Calculated properties

- H4NBr (P-43m): DFT (PBEsol) mean atomic volume 10.4 Å3/atom; vs observed: volume = 10.67 Å³/atom (diffraction)
- LuYO3 (P2/m): SevenNet-l3i5 (machine-learned potential) mean atomic volume 13.3 Å3/atom
- In3GaN4 (P3m1): PET-OMat-S (machine-learned potential) mean atomic volume 15.0 Å3/atom
- LiAg4Cl5 (P-1): GFN1-xTB (tight binding) mean atomic volume 19.6 Å3/atom
- tetragonal LiGe (#141): DFT (PBEsol) mean atomic volume 15.4 Å3/atom; vs observed: LiGe (I41/a): volume = 17.23 Å³/atom (293 K, diffraction)
- rock-salt InSe: DFT (r2SCAN) mean atomic volume 25.1 Å3/atom
- triclinic Ba₄Sn₃PbS₈ (#1): DFT (PBE) mean atomic volume 30.8 Å3/atom
- orthorhombic TiGeO₄ (#65): DFT (r2SCAN) mean atomic volume 9.9 Å3/atom
- B2 NiAl: PET-OMat-S (machine-learned potential) mean atomic volume 12.0 Å3/atom; vs observed: volume = 11.96 Å³/atom (diffraction)
- InAlO3 (C2/m): MACE-MPA-0 (machine-learned potential) mean atomic volume 11.2 Å3/atom
- zinc-blende ZnSe (#216): DFT (PBE) mean atomic volume 23.8 Å3/atom; vs observed: volume = 22.55 Å³/atom (diffraction)
- wurtzite CdTe (P63mc): PET-OMAD-S (machine-learned potential) mean atomic volume 34.3 Å3/atom; vs observed: CdTe (F-43m): volume = 34.01 Å³/atom (diffraction)
- cubic NbO (#221): DFT (PBEsol) mean atomic volume 12.3 Å3/atom; vs observed: volume = 12.44 Å³/atom (diffraction)
- monoclinic Hf₄Nb₂C₃N₃ (#6): PET-OMat-S (machine-learned potential) mean atomic volume 11.8 Å3/atom
- zinc-blende Si₀.₅Ge₀.₅: DFT (PBEsol) mean atomic volume 21.3 Å3/atom
- trigonal HfTe₂ (#164): PBE+D3(BJ) mean atomic volume 28.4 Å3/atom
- rhombohedral TiNiSi₄ (#166): DFT (LDA) mean atomic volume 14.1 Å3/atom
- tetragonal ordered Ba₀.₅Sr₀.₅HfO₃ (#123): MACE-MPA-0+D3(BJ) (machine-learned potential) mean atomic volume 14.3 Å3/atom
- orthorhombic CdInAlO₄ (#74): DFT (PBE) mean atomic volume 12.6 Å3/atom
- trigonal MgGeN₂ (#156): DFT (PBEsol) mean atomic volume 12.0 Å3/atom
- cubic SrTiO₃: rigid-ion Morse (force field) mean atomic volume 12.1 Å3/atom; vs observed: volume = 11.85 Å³/atom (diffraction)
- orthorhombic HfZrTiCN₂ (#38): PET-OMat-S (machine-learned potential) mean atomic volume 11.5 Å3/atom
- monoclinic ordered YSc₀.₅Al₀.₅N₂ (#8): MACE-MPA-0 (machine-learned potential) mean atomic volume 12.8 Å3/atom
- SrZrO3 (Pnma): rigid-ion Morse (force field) mean atomic volume 14.0 Å3/atom; vs observed: volume = 13.79 Å³/atom (diffraction)